With DFT-HSE06, we obtain for SrInGeH (space group P3m1) a density of 5.213 g/cm³, a mean distance to the nearest neighbour of 2.284 Å, a lattice constant a of 4.439 Å, a lattice constant c of 5.154 Å and a mean distance from the Ge site to its 3 nearest neighbours of 2.657 Å.

With DFT-HSE06, we obtain for monoclinic InAlSc2O6 (space group P21/c, No. 14) a density of 5.168 g/cm³, a mean distance to the nearest neighbour of 1.958 Å, a lattice constant a of 5.070 Å, a lattice constant b of 5.366 Å, a lattice constant c of 9.173 Å and a β of the conventional cell of 122.4 °.

With r²SCAN+rVV10, we obtain for rhombohedral RuLi2Br6 (space group R-3, No. 148) a density of 4.482 g/cm³, a mean distance to the nearest neighbour of 2.533 Å, a lattice constant a of 6.506 Å, a lattice constant c of 18.02 Å and a mean distance from the Li site to its 6 nearest neighbours of 2.669 Å.

With DFT-PBEsol, we obtain for tetragonal IrNdSi3 (space group I4mm, No. 107) a density of 8.141 g/cm³, a mean distance to the nearest neighbour of 2.494 Å, a lattice constant a of 4.184 Å, a lattice constant c of 9.805 Å and a mean distance from the Ir site to its 5 nearest neighbours of 2.355 Å.

In experiments on Zr3O (R-3c), a = 5.63, c = 15.592 Å (diffraction). With DFT-r2SCAN, we obtain for rhombohedral Zr3O (space group R-3c, No. 167) a density of 6.684 g/cm³, a mean distance to the nearest neighbour of 2.270 Å, a lattice constant a of 5.657 Å, a lattice constant c of 15.58 Å and a mean distance from the O site to its 6 nearest neighbours of 2.270 Å.

Calculations on tetragonal CoFe2Ge (space group P4/mmm, No. 123) with DFT-PBEsol yield a density of 8.931 g/cm³, a mean distance to the nearest neighbour of 2.460 Å, a mean distance from Fe to its 12 nearest neighbours of 2.522 Å and a mean distance from Co to its 12 nearest neighbours of 2.522 Å.

In the lab, CuScO2 (R-3m) shows a = 3.216, c = 17.089 Å (diffraction). With DFT-r2SCAN, we obtain for rhombohedral copper scandium oxide a density of 4.548 g/cm³, a mean distance to the nearest neighbour of 1.902 Å, a lattice constant a of 3.224 Å, a lattice constant c of 17.10 Å and a mean distance from Sc to its 6 nearest neighbours of 2.123 Å.

Calculations on monoclinic W2ZrS2Se4 (space group C2, No. 5) with rVV10 yield a density of 7.088 g/cm³, a mean distance to the nearest neighbour of 2.496 Å, a lattice constant a of 5.904 Å, a lattice constant b of 10.72 Å, a lattice constant c of 6.208 Å and a β of the conventional cell of 90.75 °.

Calculations on monoclinic TiWN (space group P2/m, No. 10) with DFT-r2SCAN yield a density of 11.27 g/cm³, a mean distance to the nearest neighbour of 2.083 Å, a lattice constant a of 5.137 Å, a lattice constant b of 2.834 Å, a lattice constant c of 5.299 Å and a β of the conventional cell of 110.1 °.

With DFT-r2SCAN, we obtain for Zn2SiS4 (space group Fd-3m) a density of 3.821 g/cm³, a mean distance to the nearest neighbour of 2.262 Å, a lattice constant a of 9.993 Å and a mean distance from Zn to its 6 nearest neighbours of 2.496 Å.

Calculations on cubic PtScAs (space group F-43m, No. 216) with DFT-r2SCAN yield a density of 9.049 g/cm³, a mean distance to the nearest neighbour of 2.658 Å, a lattice constant a of 6.137 Å and a mean distance from the As site to its 4 nearest neighbours of 2.658 Å.

Calculations on tetragonal Al5AgTi4 (space group P4/mmm, No. 123) with DFT-r2SCAN yield a density of 4.481 g/cm³, a mean distance to the nearest neighbour of 2.818 Å, a lattice constant a of 2.837 Å, a lattice constant c of 19.99 Å and a mean distance from the Ti site to its 8 nearest neighbours of 2.825 Å.

With DFT-r2SCAN, we obtain for monoclinic Cd2C3 (space group C2/m, No. 12) a density of 5.729 g/cm³, a mean distance to the nearest neighbour of 1.709 Å, a lattice constant a of 6.799 Å, a lattice constant b of 3.970 Å, a lattice constant c of 6.141 Å and a β of the conventional cell of 114.2 °.

With DFT-r2SCAN, we obtain for orthorhombic W4VTa3 (space group Cmmm, No. 65) a density of 16.98 g/cm³, a mean distance to the nearest neighbour of 2.747 Å, a lattice constant a of 6.384 Å, a lattice constant b of 9.070 Å, a lattice constant c of 4.489 Å and a mean distance from the V site to its 8 nearest neighbours of 2.753 Å.

Calculations on Ti2VCN2 (space group I4/mmm) with DFT-PBEsol yield a density of 5.645 g/cm³, a mean distance to the nearest neighbour of 2.070 Å, a lattice constant a of 2.944 Å, a lattice constant c of 12.67 Å and a mean distance from the V site to its 6 nearest neighbours of 2.093 Å.

With DFT-r2SCAN, we obtain for tetragonal Lu2AgAsSe2 (space group I-4m2, No. 119) a density of 6.388 g/cm³, a mean distance to the nearest neighbour of 2.680 Å, a lattice constant a of 4.467 Å, a lattice constant c of 17.99 Å and a mean distance from the Lu site to its 4 nearest neighbours of 2.700 Å.

Calculations on rhombohedral Al3ZnLa2 (space group R-3m, No. 166) with DFT-r2SCAN yield a density of 5.351 g/cm³, a mean distance to the nearest neighbour of 3.008 Å, a lattice constant a of 5.731 Å, a lattice constant c of 13.88 Å and a mean distance from the La site to its 16 nearest neighbours of 3.385 Å.

With DFT-PBEsol, we obtain for orthorhombic InCu2Sr2 (space group Immm, No. 71) a density of 5.643 g/cm³, a mean distance to the nearest neighbour of 2.841 Å, a lattice constant a of 4.398 Å, a lattice constant b of 5.932 Å, a lattice constant c of 9.409 Å and a mean distance from the Sr site to its 15 nearest neighbours of 3.495 Å.

Measurements on SnBa3O (Imma) find a = 7.676, b = 10.856, c = 7.676 Å (single crystal, 100 K, single-crystal XRD, on the paper's own axes). With DFT-r2SCAN, we obtain for orthorhombic SnBa3O (space group Imma, No. 74) a density of 5.546 g/cm³, a mean distance to the nearest neighbour of 2.926 Å, a lattice constant a of 7.731 Å, a lattice constant b of 10.94 Å, a lattice constant c of 7.745 Å and a mean distance from the Sn site to its 5 nearest neighbours of 3.745 Å.

When BiOI (P4/nmm) is measured, the density is 7.922 g/cm³ and a = 4.02, c = 9.16 Å (E0_1 type). With r²SCAN+D3(BJ), we obtain for tetragonal bismuth oxyiodide (space group P4/nmm, No. 129) a density of 7.917 g/cm³, a mean distance to the nearest neighbour of 2.685 Å, a lattice constant a of 3.994 Å and a mean distance from the Bi site to its 4 nearest neighbours of 2.342 Å.

Calculations on cubic CdMgRb2F6 (space group Fm-3m, No. 225) (under biaxial strain of +2.25% in the (001) plane) with DFT-r2SCAN yield a density of 4.502 g/cm³, a mean distance to the nearest neighbour of 2.230 Å, a shortest distance from F to its first shell of neighbours of 1.975 Å, a longest distance from F to its first shell of neighbours of 2.276 Å and a strain normal to the (001) plane of -1.325 %.

With DFT-HSE06, we obtain for rhombohedral ordered Sn0.25Ge0.75O (space group R3, No. 146) a density of 5.391 g/cm³, a mean distance to the nearest neighbour of 1.963 Å, a lattice constant a of 7.103 Å, a lattice constant c of 8.472 Å, a mean distance from Sn to its 3 nearest neighbours of 2.228 Å and a mean distance from Ge to its 3 nearest neighbours of 1.940 Å.

Calculations on trigonal ordered Sn0.6Ge0.4S2 (space group P-3m1, No. 164) with rVV10 yield a density of 4.083 g/cm³, a mean distance to the nearest neighbour of 2.564 Å, a lattice constant a of 3.647 Å and a mean distance from the S site to its first shell of neighbours of 2.713 Å.

Calculations on TaW2MoN4 (space group Amm2) with DFT-r2SCAN yield a density of 14.11 g/cm³, a mean distance to the nearest neighbour of 2.180 Å, a lattice constant a of 2.874 Å, a lattice constant b of 5.753 Å, a lattice constant c of 9.976 Å and a mean distance from the N site to its 6 nearest neighbours of 2.197 Å.